First-principles data

With r2SCAN+rVV10, we obtain for a (210) slab of ScNbN₂ [P4/mmm] an E_surf of 2.1 J/m².

With HSE06 hybrid DFT, we obtain for KBi₅Nb₄O₁₈ [Cm] a calculated smallest valence-to-conduction band separation at the same k-point of 4.05 eV and a calculated SOC-corrected band gap of 3.73 eV.

With RPBE, we obtain for TiAsTe [Immm] a RPBE ΔE_ads(*H) of 0.74 eV, an OH adsorption energy (RPBE) of 0.35 eV and a ΔE(*H) − ΔE(*OH) (GGA-RPBE) of 0.38 eV.

With r2SCAN+rVV10, for its lowest face, we obtain for CuZn₂GaTe₄ [I-42m] a surface formation energy per unit area of 0.47 J/m².

Calculations on a (110) slab of ordered GaSb₀.₁₂₅As₀.₈₇₅ [F-43m] with r2SCAN meta-GGA (remark: on the GaAs side of (110), C next to Ga, H to As) yield an E_FS(CH₄ dissociation, adjacent fragments, r²SCAN) of 0.67 eV.

With DFT (PBEsol), we obtain for a hydrogen interstitial defect in Sc₅SiS₄ [I4/m] an E_b of one added H atom of -0.47 eV, a partial atomic volume of a single added H atom of 2.2 Å³ and a change in total magnetization of the cell upon insertion of one H atom of 0.00 μ_B.

Calculations on PdIn12V3O28 [P1] with r2SCAN meta-GGA yield a V/N of 12 A^3/atom.

With r2SCAN meta-GGA, we obtain for a (0001) slab of La₄N₃F [R-3m] (remark: on the La side of (0001), next to La) an E_FS(H₂ dissociation, adjacent fragments, r²SCAN) of -1.80 eV.

Calculations on a fluorine interstitial defect in protoenstatite (MgSiO₃) with the study of a defect (r2SCAN, against HSE06's band edges, with one trapped carrier's self-interaction removed) yield a ΔH_f of the defect at E_F = E_VBM + E_g/2 in its most favorable growth limit of 1.19 eV and an interstitial formation energy at mid-gap (elemental reference) of -2.15 eV.

Calculations on Ca₂NiIrO₆ [P2₁/c] with r2SCAN meta-GGA yield a largest site-resolved magnetic moment of 1.56 μ_B, a spontaneous magnetization of 0.00 T and an energy of the lowest non-ferromagnetic order relative to the ferromagnetic state of -60 meV per magnetic atom.

With r2SCAN+rVV10, we obtain for Cu₃TaTe₄ [I-42m] a V/N of 27 A^3/atom.

With r2SCAN, against HSE06's band edges, we obtain for interstitial H in ScGa3N4 [Cm] a donor ionisation energy (E_C − E_D) of 0.65 eV, a deepest defect level measured from the nearest band edge of 0.65 eV, an energy of the defect's acceptor level (E_VBM = 0) of 2.74 eV and a H⁺ interstitial formation energy at the valence band edge of -0.87 eV.

Calculations on CaMg₂P₂ [P-3m1] with r2SCAN meta-GGA yield a net magnetization of 0.0 μB/atom.

With HSE06 hybrid DFT, we obtain for SrSn₂O₃ [Pcca] a calculated smallest valence-to-conduction band separation at the same k-point of 3.00 eV.

With r2SCAN, averaged at 300 K, over all directions, we obtain for SrCu₂GeS₄ [P3₂21] an average effective mass of holes of 1.11 m0.

Calculations on MoS₂ [P6₃/mmc] with HSE06+D3 yield a calculated E_g of 1.2 eV.

Calculations on MnGe [P6/mmm] with r2SCAN meta-GGA yield a shear modulus G of 84 GPa and a tensile modulus of 207 GPa.

Calculations on nickeline (NiAs) [P6₃/mmc] with r2SCAN+rVV10 yield a V/N of 14 A^3/atom. Experimentally, it has a volume of 14.07 Å³/atom (diffraction).

Calculations on ε-Ag₂V₄O₁₁ [C2/m] with HSE06 hybrid DFT yield a calculated smallest valence-to-conduction band separation at the same k-point of 2.11 eV.

Calculations on alpha-EuB₂O₄ with r2SCAN meta-GGA yield a density ρ of 4.62 g/cm3, an E_compound − E_competing phases of 11 meV per atom and an atomisation energy per atom of 6.57 eV per atom. In experiments on EuB2O4 (Pbcn), the density is 4.61 g/cm³.

With r2SCAN+rVV10, we obtain for NdCrB4 [Pbam] (no spin) a V/N of 10 A^3/atom.

Calculations on V₂O₅ [Pnma] with r2SCAN meta-GGA yield an E_f of -2.5 eV per atom. In the lab, V2O5 (Pmmn) shows a formation enthalpy of -370.6 kcal/mol (298.15 K).

Calculations on AgBi₂₄Sb₇Se₄₈ [Cm] with r2SCAN+rVV10 yield an E_f of -0.4 eV per atom.

With r2SCAN meta-GGA, we obtain for Li₂IrGa [F-43m] a V/N of 13 A^3/atom. Experiment gives Li2IrGa (Fm-3m) a volume of 13.77 Å³/atom (diffraction).

With r2SCAN+rVV10, we obtain for Ti₂S₃ [C2/m] a V/N of 17 A^3/atom.

With r2SCAN+rVV10, we obtain for 1T-HfS₂ (remark: no self-trapped carrier was found) a self-trapping energy for holes of 0.00 eV.

With r2SCAN meta-GGA, we obtain for NiGa₇Si₈O₂₈ [P1] a net magnetization of 0.0 μB/atom.

With r2SCAN+rVV10, we obtain for CeSbSe [P4/nmm] (remark: the magnetic order is undecided) a largest site-resolved magnetic moment of 0.97 μ_B, a spontaneous magnetization of 0.14 T and an absolute value of the spin polarization at E_F of 59 %.

With r2SCAN meta-GGA, we obtain for the (110) surface of FeAl [P4/mmm] a vacuum work function of 4.6 eV.

Calculations on a (010) slab of TaNbW [Fmm2] with r2SCAN meta-GGA yield an E_surf of 2.7 J/m².

Calculations on Mn2FeCr3O8 [R-3m] (element: Cr) with PBEsol+U+V (U and V by linear response) yield a maximum local magnetic moment (PBEsol+U+V) of 4.03 μ_B.

With HSE06 hybrid DFT, we obtain for ordered Mg₀.₅Hg₀.₅Te [I-42d] a calculated E_g of 1.6 eV.